- In2GaAlO6 in P-6m2: r2SCAN theoretical lowest direct band-gap energy E_dir 2.784 eV
- ScAl₅N₆ in #157: r2SCAN theoretical lowest direct band-gap energy E_dir 4.370 eV
- CdMgS2 in Pmn21: r2SCANh theoretical lowest direct band-gap energy E_dir 3.102 eV
- zincblende MgTe, biaxial ε_∥ = -3%, (111) plane: HSE06 theoretical lowest direct band-gap energy E_dir 3.239 eV; vs experiment: unstrained MgTe (F-43m): band gap = 3.6 eV
- ordered Ba₀.₅Ca₀.₅Te in #123: HSE06 theoretical lowest direct band-gap energy E_dir 2.322 eV
- BaTa₂O₆ in #162, biaxial ε_∥ = +3%, (112̄0) plane: HISS theoretical lowest direct band-gap energy E_dir 6.924 eV; vs experiment: unstrained BaTa2O6 (tetragonal, P4/mbm): band gap = 3.8 eV
- NaSrAlH₆ in #216, [001]–[110] shear strain: +3%: OFR2 theoretical lowest direct band-gap energy E_dir 2.890 eV
- LiScPtSn in #216, biaxial ε_∥ = +1%, (001) plane: vdW-DF theoretical lowest direct band-gap energy E_dir 1.350 eV
- BaPb2F6 in Immm: r2SCAN theoretical lowest direct band-gap energy E_dir 5.335 eV
- Bi6WO12 in R-3: HSE06 theoretical lowest direct band-gap energy E_dir 3.673 eV
- In₂AlGaSe₆ in #1, under an applied pressure of 8 GPa: r2SCAN+D3(BJ)-ATM theoretical lowest direct band-gap energy E_dir 1.572 eV
- SrGe₄Se₅ in #71: OFR2 theoretical lowest direct band-gap energy E_dir 0.696 eV
- ScO₂ in #12: PBEsol theoretical lowest direct band-gap energy E_dir 3.544 eV
- AgCd₂GaSe₄ in #121, same cell size and shape as AgCd₂InSe₄: HSE06 theoretical lowest direct band-gap energy E_dir 1.303 eV; vs experiment: unstrained AgCd2GaSe4 (Pmn21): band gap = 1.7 eV (293 K, optical absorption edge)
- Lu₄Al₃N₇ in #160: HISS theoretical lowest direct band-gap energy E_dir 2.595 eV, hole conductivity effective mass (directional harmonic mean) 0.398 m₀
- MgTiIrTl in F-43m: PBEsol theoretical lowest direct band-gap energy E_dir 0.953 eV
- TeICl in #1: MS2 theoretical lowest direct band-gap energy E_dir 1.205 eV
- Mg₂Hg₂SSe₃ in #156, same cell size and shape as Cd₂Hg₂SSe₃: HISS+SOC theoretical lowest direct band-gap energy E_dir 1.165 eV
- Ge7Si in R3m: r2SCANh+SOC theoretical lowest direct band-gap energy E_dir 0.936 eV
- CsHSe in #160: r2SCANh theoretical lowest direct band-gap energy E_dir 3.795 eV
- GaMoO₄F in #129, under an applied pressure of 8 GPa: HSE12s theoretical lowest direct band-gap energy E_dir 5.162 eV
- In₂GaAlP₃Sb in #8, biaxial ε_∥ = -2%, (001) plane: PBEsol theoretical lowest direct band-gap energy E_dir 0.170 eV
- ordered Ge₀.₄Sn₀.₆ in #160: LC-ωPBE theoretical lowest direct band-gap energy E_dir 4.019 eV
- Cs₂HfBr₅I in #107: r2SCANh theoretical lowest direct band-gap energy E_dir 3.818 eV
- Cs2HSeI in P21/m: HSE06 theoretical lowest direct band-gap energy E_dir 4.062 eV
- SnPtS₄ in #74: GW (G0W0@r2SCAN) theoretical lowest direct band-gap energy E_dir 2.000 eV
- antifluorite Li₂S in #225: PBEsol theoretical lowest direct band-gap energy E_dir 4.212 eV
- In3Al4P7 in R3m, +1.2% uniaxial strain along [1-100]: HSE06 theoretical lowest direct band-gap energy E_dir 2.533 eV
- zircon-type LuVO₄, uniaxial strain ∥ [001]: +1.2%: HSE06 theoretical lowest direct band-gap energy E_dir 4.439 eV; vs experiment: unstrained LuVO4 (I41/amd): band gap = 3.8 eV (single crystal)
- AgCuAl₂O₄ in #187, (0001) biaxial strain, ε_∥ = +1%, ε_⊥ = 0: r2SCAN theoretical lowest direct band-gap energy E_dir 2.268 eV
- Au₂CdSnS₃Se in #8, same cell size and shape as Ag₂CdSnS₃Se: HSE06 theoretical lowest direct band-gap energy E_dir 1.336 eV
- Sr₄Sb₂O in #107: HSE06 theoretical lowest direct band-gap energy E_dir 1.722 eV